Simulation summary

Zn<sub>2</sub>As<sub>2</sub>O<sub>7</sub> (space group C2/m, #12) by HSE06 hybrid DFT => theoretical direct gap E<sub>g</sub>,dir 4.426 eV
Al<sub>5</sub>InN<sub>6</sub> (space group P2/m, #10) by MACE-MPA-0 (machine-learned potential) => mean atomic volume 9.3 Å³/atom
Si<sub>5</sub>GeN<sub>8</sub> (space group Pm, #6), -1.2% uniaxial strain along [010] by GGA-PBEsol => theoretical band-gap energy 4.06 eV
Ge3As4 (space group I-43d) by GGA-PBEsol => mean atomic volume 22.1 Å³/atom
Fe<sub>12</sub>Pt<sub>3</sub>Pd (space group I4/mmm, #139), +2% uniaxial strain along [001] by GGA-PBEsol => lattice parameter along the a axis 5.137 Å, c-axis lattice parameter 15.03 Å, density ρ 11.40 g cm⁻³, average nearest-neighbor distance ⟨d<sub>NN</sub>⟩ 2.568 Å, shortest bond length from Fe to its first coordination sphere 2.568 Å, maximum distance from Fe to its first-shell neighbors 2.620 Å
MgGeO<sub>3</sub> (space group Cm, #8), +1% uniaxial strain along [100] by GGA-PBEsol => mean atomic volume 10.9 Å³/atom [measured: unstrained MgGeO3 (C2/c): volume 10.88 Å³/atom (293 K, diffraction)]
NaAgS (space group I4/mmm, #139) by r2SCAN meta-GGA => hole conductivity effective mass (directional harmonic mean) 1.104 m_e
SbGa<sub>2</sub>AlN<sub>4</sub> (space group P-42m, #111) by SevenNet-l3i5 (machine-learned potential) => mean atomic volume 13.0 Å³/atom